Computed values

Q: What does HSE06 give for wurtzite magnesium telluride (under biaxial strain of +0.75% in the (0001) plane) (remark: without LO-TO splitting)?
A: The highest-frequency Γ mode without LO–TO splitting is 260 cm^-1.

Task: estimate the PBEsol result for L12 Ir₃Ti (space group Pm-3m, cubic) (under biaxial strain of -1% in the (001) plane) (remark: without LO-TO splitting).
Answer: highest-frequency Γ mode without LO–TO splitting 226 cm^-1

Q: What does HSE06 give for Ag₄LuLa₃O₄ (space group I4mm, tetragonal) (remark: without LO-TO splitting)?
A: The highest-frequency Γ mode without LO–TO splitting is 561 cm^-1.

Task: estimate the SevenNet-l3i5 (machine-learned potential) result for Ga₄V₂Ti (space group I4/mmm, tetragonal) (remark: without LO-TO splitting).
Answer: highest-frequency Γ mode without LO–TO splitting 360 cm^-1

Task: estimate the LDA result for B₂NP (space group P-4m2, tetragonal) (remark: without LO-TO splitting).
Answer: highest-frequency Γ mode without LO–TO splitting 928 cm^-1

Task: estimate the r²SCAN result for Ir₃Mg (space group Imm2, orthorhombic) (under biaxial strain of -1.5% in the (001) plane) (remark: without LO-TO splitting).
Answer: highest-frequency Γ mode without LO–TO splitting 361 cm^-1

Task: estimate the PBEsol result for Sr₄As₂ClBr (space group P2/m, monoclinic) (remark: without LO-TO splitting).
Answer: highest-frequency Γ mode without LO–TO splitting 175 cm^-1

Task: estimate the PBEsol result for scheelite-type YVO4 (space group I41/a) (+2% uniaxial strain along [001], other dimensions held) (remark: without LO-TO splitting).
Answer: highest-frequency Γ mode without LO–TO splitting 824 cm^-1
In experiments on unstrained YVO4 (I41/a), the highest zone-centre phonon is 828 cm⁻¹ (Raman scattering).

Task: estimate the PBEsol result for ordered ZnS₀.₂₅Se₀.₇₅ (space group I-42m, tetragonal) (remark: without LO-TO splitting).
Answer: highest-frequency Γ mode without LO–TO splitting 298 cm^-1

Q: What does r²SCAN give for L12 InNi₃ (-1.2% [001] uniaxial strain) (remark: without LO-TO splitting)?
A: The highest-frequency Γ mode without LO–TO splitting is 260 cm^-1.

Task: estimate the PBEsol result for TlPdTiLi (space group F-43m, cubic) (remark: without LO-TO splitting).
Answer: highest-frequency Γ mode without LO–TO splitting 380 cm^-1

Task: estimate the r²SCAN result for IrKTe₂ (space group P-3m1, trigonal) (remark: without LO-TO splitting).
Answer: highest-frequency Γ mode without LO–TO splitting 180 cm^-1

Q: What does PBEsol give for ScLu2AlO6 (space group C2/m) (remark: without LO-TO splitting)?
A: The highest-frequency Γ mode without LO–TO splitting is 724 cm^-1.

Task: estimate the r2SCAN+D3(BJ) result for AlCl2I (space group C2/m) (on the lattice of GaCl2I) (remark: without LO-TO splitting).
Answer: highest-frequency Γ mode without LO–TO splitting 550 cm^-1

Q: What does LDA give for aluminium phosphide (space group P4₂/mnm, tetragonal) (under biaxial strain of -1.5% in the (100) plane) (remark: without LO-TO splitting)?
A: The highest-frequency Γ mode without LO–TO splitting is 474 cm^-1.

Q: What does PET-OMat-S (machine-learned potential) give for PbGe4SiN8 (space group R3m) (remark: without LO-TO splitting)?
A: The highest-frequency Γ mode without LO–TO splitting is 762 cm^-1.

Q: What does HSE06 give for ZnK₄Sb₂ (space group R-3m, rhombohedral) ((10-10)-plane biaxial strain: +2%, cell clamped out of plane) (remark: without LO-TO splitting)?
A: The highest-frequency Γ mode without LO–TO splitting is 269 cm^-1.

Q: What does SevenNet-l3i5 (machine-learned potential) give for NiPt₂Co (space group P4/mmm, tetragonal) (remark: without LO-TO splitting)?
A: The highest-frequency Γ mode without LO–TO splitting is 257 cm^-1.

Task: estimate the PBEsol result for Al5Ge (space group Cmmm) (remark: without LO-TO splitting).
Answer: highest-frequency Γ mode without LO–TO splitting 309 cm^-1

Q: What does PBEsol0 give for Ni2GeO4 (space group Fd-3m) (-2% biaxial strain in the (001) plane) (remark: without LO-TO splitting)?
A: The highest-frequency Γ mode without LO–TO splitting is 811 cm^-1.

Task: estimate the r2SCAN+rVV10 result for WOBr₂I₂ (space group C2/m, monoclinic) (remark: without LO-TO splitting).
Answer: highest-frequency Γ mode without LO–TO splitting 489 cm^-1

Q: What does MACE-MPA-0 (machine-learned potential) give for BaCu2P2 (space group I4/mmm) (remark: without LO-TO splitting)?
A: The highest-frequency Γ mode without LO–TO splitting is 237 cm^-1.

Task: estimate the PET-OMAD-S+D3(BJ) (machine-learned potential) result for ScSbSe₃ (space group P2₁/m, monoclinic) (+1% [100] uniaxial strain) (remark: without LO-TO splitting).
Answer: highest-frequency Γ mode without LO–TO splitting 268 cm^-1

Q: What does r²SCAN give for MnRh2Ga (space group Fm-3m) (+1.5% uniaxial strain along [001]) (remark: without LO-TO splitting)?
A: The highest-frequency Γ mode without LO–TO splitting is 243 cm^-1.

Q: What does r²SCAN give for ZnSr₂BaSi₂O₈ (space group P-3m1, trigonal) (under biaxial strain of -0.75% in the (11-20) plane) (remark: without LO-TO splitting)?
A: The highest-frequency Γ mode without LO–TO splitting is 1024 cm^-1.

Task: estimate the r²SCAN result for lithium gallium sulfide (space group I-42d, tetragonal) (using the LiAlS₂ cell parameters) (remark: without LO-TO splitting).
Answer: highest-frequency Γ mode without LO–TO splitting 385 cm^-1

Q: What does r²SCAN give for CdNi (space group Pnma, orthorhombic) (remark: without LO-TO splitting)?
A: The highest-frequency Γ mode without LO–TO splitting is 212 cm^-1.

Task: estimate the HISS result for AlSc₆N₇ (space group Immm, orthorhombic) (remark: without LO-TO splitting).
Answer: highest-frequency Γ mode without LO–TO splitting 766 cm^-1

Q: What does PBEsol give for AgTi₃N (space group P6₃/mmc, hexagonal) (remark: without LO-TO splitting)?
A: The highest-frequency Γ mode without LO–TO splitting is 796 cm^-1.

Task: estimate the HSE06 result for InPd₃ (space group Pm-3m, cubic) (remark: without LO-TO splitting).
Answer: highest-frequency Γ mode without LO–TO splitting 193 cm^-1

Task: estimate the r²SCAN result for Zn₂Hg₃CdSe₆ (space group P3m1, trigonal) (remark: without LO-TO splitting).
Answer: highest-frequency Γ mode without LO–TO splitting 228 cm^-1

Task: estimate the HSE03 result for MgScTiCSn (space group Pmmm) (+2.25% uniaxial strain along [010]) (remark: without LO-TO splitting).
Answer: highest-frequency Γ mode without LO–TO splitting 590 cm^-1